| Formula | Space group | System | Theory | Remark | Result | lab value |
|---|---|---|---|---|---|---|
| moissanite-6H (SiC) | - | Si-site Sb (site 2 of 3), 1 in 24 | PBE | doubtful | total magnetic moment per cell 0.370 Bohr magnetons; maximum site-projected spin moment 0.014 Bohr magnetons | - |
| α-cristobalite SiO2 | P41212 | (001) surface, 8.8 Å film | LDA | - | E_vac − E_VBM 8.4 eV | SiO2 (amorphous): ionisation energy 9.4 eV |
| WMo2ReSe8 | Pmm2 | - | PBE+D3(BJ) | - | formation energy per atom -0.5 eV per atom | - |
| orthorhombic perovskite LaGaO3 | - | - | PBEsol | - | a 5.501 Å; unit-cell parameter b 7.771 Å; unit-cell parameter c 5.502 Å; volumetric mass density 7.248 g/cm3; average nearest-neighbor distance ⟨d_NN⟩ 2.064 Å; shortest interatomic contact 1.981 Å | a = 3.875 Å (perovskite, on the paper's own axes), density 7.208 g/cm³ (perovskite, from unit-cell volume) |
| cesium lithium bromide (CsLiBr2) | P4/nmm | (100) surface plane, 7.8 Å film | HSE06@PBE | - | theoretical energy gap 5.2 eV | - |
| CdO | F-43m | (110) surface, 5.4 Å film | PBE+D3 | - | CBM depth below vacuum 4.7 eV | - |
| Ag-Sn compound Ag3Sn | Pmmn | - | PBEsol | - | a 4.785 Å; unit-cell parameter b 5.925 Å; unit-cell parameter c 5.119 Å; volumetric mass density 10.12 g/cm3; average nearest-neighbor distance ⟨d_NN⟩ 2.919 Å; shortest interatomic contact 2.912 Å | a = 4.78, b = 5.968, c = 5.184 Å (diffraction, on the paper's own axes), density 9.93 g/cm³ (Cu3Ti type (oP8)) |
| potassium mercury antimonide (KHgSb) | P6_3/mmc | neutral Hg monovacancy, 24-atom cell, from the pure elements | PBEsol | doubtful | formation energy E_f 1.3 eV | - |
| Ti-Ni-Al compound TiNi2Al3 | P-3m1 | (10-10) surface plane, 9.7 Å film | PBE | - | specific surface energy 1.3 J m⁻² | - |
| zinc-blende MgSe | F-43m | - | PBE | - | cell volume per atom 27 Å³/atom | - |
| Ge2SbAlS5 | P3m1 | 2D form, 1 layer | rev-vdW-DF2 | - | average nearest-neighbor distance ⟨d_NN⟩ 2.600 Å; thickness d from the bottommost to the topmost atom 12.41 Å; a 3.738 Å | - |
| B-type Sc2O3 | C2/m | O-site N (site 2 of 5), 1 in 18 | PBE | - | a 13.44 Å; unit-cell parameter b 3.208 Å; unit-cell parameter c 8.049 Å; average nearest-neighbor distance at the 4-coordinate dopant site 2.254 Å; relative variation of the volume per atom 0.702 % | - |
| cubic BaCl2 | Fm-3m | (110) surface, 10.3 Å film | PBE | - | specific surface energy 0.2 J m⁻² | - |
| In2GaAlSb4 | P-4m2 | - | PBEsol | - | K_0 46 GPa | - |
| indium gallium zinc oxide (InGaZnO4) | R3m | (11-20) surface plane, 5.0 Å film | PBE+D3(BJ) | - | E_vac − E_VBM 5.8 eV | - |
| ruthenium cobalt nickel silicide (RuCo2NiSi8) | Cmmm | - | PET-OMat-S (machine-learned potential) | - | K_0 159 GPa | - |